Calculated properties

1. PbAs2S4 in Pnma: DFT (PBE) longest center-to-vertex distance in the As coordination polyhedron 2.761 Å
2. MnP-type PdGe in Pnma, -2% biaxial strain in the (010) plane: DFT (PBEsol) volume per atom 15.7 A^3/atom [experimental value: unstrained PdGe (Pnma): volume = 15.75 Å³/atom (diffraction)]
3. antifluorite Be2C, uniaxial strain ε = +3% along [110]: DFT (PBEsol) (remark: without LO-TO splitting) top zone-centre optical mode 714 cm^-1
4. anhydrite (CaSO4) in Cmcm: DFT (PBEsol) static εr 7.1 [experimental value: static permittivity = 6.09 (anhydrite, 60 Hz, 250 mesh powder in liquid, powder in dielectric liquid)]
5. MnS in P63/mmc, under +1.12% shear between [1-100] and [0001]: DFT (PBEsol) (remark: doubtful: it includes the strain energy of another functional's geometry) strain energy -0.087 meV/atom
6. ZrPtS4 in C2/m, +1.5% biaxial strain in the (100) plane, other dimensions held: PET-OMat-S+D3(BJ) (machine-learned potential) strain energy 4.289 meV/atom, average in-plane normal stress (+ tensile, − compressive) 2.094 GPa
7. MnS2 in Pa-3, -2.25% uniaxial deformation along [111], cell otherwise fixed: HSE06 hybrid DFT magnetization M 0.33 μB/atom
8. Hf3S3Te2Se in P31m, +2% uniaxial deformation along [11-20], cell otherwise fixed: PBE+D3(BJ) mean NN distance 2.625 Å, distance from sulfur to the closest atom in its first coordination shell 2.533 Å, longest center-to-vertex distance in the S coordination polyhedron 2.555 Å